[GGA-PBEsol] CsRb2At3 [P-3m1], +1% biaxial strain in the (0001) plane: static relative permittivity = 5.7
[PET-OMat-S (machine-learned potential)] VNb3C2N2 [P4/mmm]: cell volume per atom = 10.8 Å^3/atom
[GGA-PBEsol] Ca2CuAl7 [P4mm]: heat of formation = -0.25 eV atom⁻¹
[PET-OMAD-S (machine-learned potential)] LiSeSbS [Pm]: cell volume per atom = 22.0 Å^3/atom
[HSE] Cs2AuCl [R3m]: cell volume per atom = 47.1 Å^3/atom
[HSE] GaAlS2Se [Cm], -0.5% biaxial strain in the (100) plane: calculated minimum vertical band gap = 3.100 eV, E(ε) − E(0) = 0.317 meV/atom, average in-plane stress (σ_xx + σ_yy)/2 (tensile > 0) = -0.439 GPa
[LDA] In2CO [R-3m]: minimum optical phonon frequency ω_min at the Γ point (imaginary modes negative) = 46.72 cm⁻¹
[r²SCAN] TiSi5C6 [P3m1]: CBM effective mass = 1.19 m_0
[r²SCAN] Fr2LuInI6 [Fm-3m] (remark: without LO-TO splitting): highest optical phonon frequency at Γ = 128 cm⁻¹
[SG4] ZrVAg [P4/nmm], at 2.5 GPa: mean density of states in a window of roughly ±0.2 eV centred on E_F = 0.810 states/eV per atom
[HSE] tellurium(IV) oxide [Fdd2]: cell volume per atom = 16.2 Å^3/atom [expt.: TeO2 (P41212): volume 14.66 Å³/atom (diffraction)]
[r²SCAN] In2AsSb [Cm]: heat of formation = -0.30 eV atom⁻¹
[GGA-PBEsol] RhCu2Al4 [Cmmm]: minimum optical phonon frequency ω_min at the Γ point (imaginary modes negative) = 100.4 cm⁻¹, electron-phonon interaction constant lambda = 0.216, mean free path l_e of conduction electrons at 300 K = 20.69 nm
[SCAN] AgLi2LaP2 [P-3m1]: cell volume per atom = 18.2 Å^3/atom
[PET-MAD-S 1.6 (machine-learned potential)] Cd2Cu4S3Se3 [P3m1] (remark: without LO-TO splitting): highest optical phonon frequency at Γ = 313 cm⁻¹
[MACE-MPA-0 (machine-learned potential)] VPd2Pt [P4/mmm] (remark: without LO-TO splitting): highest optical phonon frequency at Γ = 215 cm⁻¹
[SevenNet-l3i5 (machine-learned potential)] Sc4C3 [I-43d]: minimum optical phonon frequency ω_min at the Γ point (imaginary modes negative) = 174.6 cm⁻¹
[HSE] Ga2Al2N3P [Cmm2]: calculated band gap = 0.90 eV
[PET-MAD-S 1.6 (machine-learned potential)] Bi2O2S [Pnnm], +1% uniaxial strain along [001]: minimum optical phonon frequency ω_min at the Γ point (imaginary modes negative) = 13.49 cm⁻¹
[AM05] BaCdPt2In [F222]: mean density of states in a window of roughly ±0.2 eV centred on E_F = 0.464 states/eV per atom
[GGA-PBEsol] ZrV2C [Cmcm], on the lattice of NbV2C: mean density of states in a window of roughly ±0.2 eV centred on E_F = 0.744 states/eV per atom
[EV93] lithium zinc thiophosphate [I-4]: calculated minimum vertical band gap = 3.487 eV
[HSE] K2HOCl [P2_1/m], +2% uniaxial strain along [001]: calculated band gap = 5.46 eV
[GGA-PBEsol] Y2Zn4Al3Ga [C222]: B_0 = 89 GPa
[r²SCAN] ScAgS2 [P-42_1m]: cell volume per atom = 19.4 Å^3/atom
[WC] CuIn2AsSe2 [I-4m2], +3% biaxial strain in the (001) plane: minimum optical phonon frequency ω_min at the Γ point (imaginary modes negative) = 41.36 cm⁻¹
[GGA-PBEsol] Al2AsP [R3m]: static relative permittivity = 11.0
[PET-MAD-S 1.6 (machine-learned potential)] Ca2Zn2In [Immm]: minimum optical phonon frequency ω_min at the Γ point (imaginary modes negative) = 82.10 cm⁻¹
[HSE] ZnTlAlSe3Te [P1], -0.5% biaxial strain in the (001) plane: cell volume per atom = 27.9 Å^3/atom
[r²SCAN] Sc6AlFeO2 [Fm-3m]: density = 3.833 g/cm^3, average nearest-neighbour interatomic distance = 2.365 Å, lattice parameter a = 8.735 Å, Al–neighbour distance averaged over the 12 closest atoms = 3.088 Å, Fe–neighbour distance averaged over the 12 closest atoms = 3.088 Å
[GGA-PBEsol] Al3P2N [P-4m2] (remark: without LO-TO splitting): highest optical phonon frequency at Γ = 595 cm⁻¹
[HSE12] AgCdAlSe3 [Cm]: calculated band gap = 1.65 eV